Task: estimate the r²SCAN result for Ca₆Zn₅Al (Cmmm, no. 65).
Answer: volume 24.6 Å³ per atom

Task: estimate the r2SCAN+U result for MnTiO3 (P-1).
Answer: volume 11.2 Å³ per atom
Experimentally, MnTiO3 (R-3) has a volume of 10.89 Å³/atom (diffraction).